Calculated properties

formula & space group & case & method & remark & result & measured \\
\hline
CaC4O4 & I41/amd, No. 141 & - & LAK & doubtful: it includes the strain energy of another functional's geometry & energy of formation -1.32 eV per atom & - \\
BaSrCa2S8 & P422 & - & SevenNet-l3i5 (machine-learned potential) & - & volume 23.6 Å³ per atom & - \\
MgZnMo2As4 & P-3m1, No. 164 & - & PBEsol & - & density of states within about 0.2 eV of the Fermi level 0.326 states/eV per atom & - \\
CdZn2STe2 & C222, No. 21 & +1% biaxial strain in the (001) plane & PBEsol & - & density of states within about 0.2 eV of the Fermi level 0.021 states/eV per atom; energy relative to the unstrained cell 1.189 meV/atom; mean in-plane stress, positive in tension 0.783 GPa & - \\
ordered BaIn2.5Al1.5 & P-4m2, No. 115 & - & LAK & doubtful & density of states within about 0.2 eV of the Fermi level 0.245 states/eV per atom & - \\
ordered Ga0.5Al0.5S & I4/mcm, No. 140 & - & MACE-MPA-0 (machine-learned potential) & without LO-TO splitting & top optical phonon 461 cm⁻¹ & - \\
ordered In2Se0.5S0.5 & R-3m, No. 166 & - & PBEsol & - & computed band gap 0.00 eV & - \\
HfZrSnS3Se3 & Cm, No. 8 & on the lattice of HfZrTiS3Se3 & LDA (VWN) & doubtful: the gap is so narrow that the bands may be crossed or inverted & computed smallest direct gap 0.616 eV & - \\
CuRuBr6 & C2/m, No. 12 & - & rev-vdW-DF2 & - & computed band gap 0.00 eV & - \\
PtNi2CuCo4 & P4mm, No. 99 & - & vdW-DF-cx & - & net moment 1.05 μB per atom & - \\
Fe5Si7 & I4mm, No. 107 & -3% biaxial strain in the (001) plane, other dimensions held & TASK & - & net moment 0.43 μB per atom & - \\
Pt2PdNi3 & P2/m & - & OFR2 & - & net moment 0.53 μB per atom & - \\
MgMnSe2 & P-4m2 & - & PET-OMat-S (machine-learned potential) & - & bulk modulus 46 GPa & - \\
Be2SnGePAs3 & P1, No. 1 & - & PBEsol & - & hole mass (harmonic mean over directions) 0.195 m_e & - \\
InAl3BAs5 & Cm, No. 8 & - & HSE06 & - & mean electron mass 0.40 electron masses & - \\
La2Ni2SnSiC2 & P4mm, No. 99 & - & r²SCAN & - & density 6.657 g/cm³; mean distance to the nearest neighbour 2.202 Å; lattice constant a 3.909 Å; lattice constant c 9.238 Å; mean distance from the C site to its first shell of neighbours 2.513 Å & - \\
UPdSb2 & P4/nmm & - & PBEsol+D3(BJ) & - & density of states within about 0.4 eV of the Fermi level 1.695 states/eV per atom; largest spin moment on one atom 1.667 μB & - \\
TaTiMoPd & P4mm, No. 99 & +1.5% shear strain between [100] and [001] & SCAN & - & density of states within about 0.2 eV of the Fermi level 0.701 states/eV per atom; mean Fermi velocity 3.644 10⁵ m/s & - \\
V2O5 & Pbam, No. 55 & +3% shear strain between [010] and [001] & LDA & - & computed smallest direct gap 1.259 eV & unstrained V2O5 (Pmmn): smallest direct gap = 2.3 eV (powder, diffuse reflectance) \\
Mo4PtNi & Pm & on the lattice of Ru4PtNi & r²SCAN & - & density of states within about 0.4 eV of the Fermi level 0.764 states/eV per atom & - \\
MoPdPt & Cmmm, No. 65 & - & HSE06 & - & energy of formation -0.24 eV per atom & - \\
Hf3TiS2Se6 & C2/m, No. 12 & - & rev-vdW-DF2 & - & volume 23.4 Å³ per atom & - \\
ZrTaN2 & Pmma, No. 51 & - & PBEsol & without LO-TO splitting & top optical phonon 669 cm⁻¹ & - \\
TaMo7 & P4/mmm, No. 123 & - & r²SCAN & - & lattice constant a 4.481 Å; lattice constant c 6.354 Å; density 11.10 g/cm³; mean distance to the nearest neighbour 2.741 Å; shortest distance from Mo to its first shell of neighbours 2.735 Å; longest distance from Mo to its first shell of neighbours 2.758 Å & - \\
Mo2ZnC & R-3m & on the lattice of Cr2ZnC & HSE06 & - & computed band gap 0.00 eV & - \\
Li2NiBr5 & Cm & - & PET-OMat-S (machine-learned potential) & - & volume 26.6 Å³ per atom & - \\
V5Mo3 & P4/mmm & +1.2% uniaxial strain along [001] & MS-B86bl & - & density of states within about 0.2 eV of the Fermi level 1.078 states/eV per atom & - \\
α-PbO & P4/nmm, No. 129 & -2% uniaxial strain along [110] & rVV10 & - & volume 20.7 Å³ per atom & unstrained PbO (P4/nmm): volume = 19.83 Å³/atom (295 K, diffraction) \\
zinc-blende BeS & F-43m & - & vdW-DF3-opt2 & - & volume 14.3 Å³ per atom & - \\
Mg2NiSe4 & Imma, No. 74 & - & PET-OMAD-S (machine-learned potential) & without LO-TO splitting & top optical phonon 321 cm⁻¹ & - \\
Sr4AgCu3 & Pmm2 & +1% uniaxial strain along [100], other dimensions held & vdW-DF & - & computed band gap 0.00 eV & - \\
O & Cmcm, No. 63 & - & PET-OMAD-S+D3(BJ) (machine-learned potential) & - & volume 12.6 Å³ per atom & - \\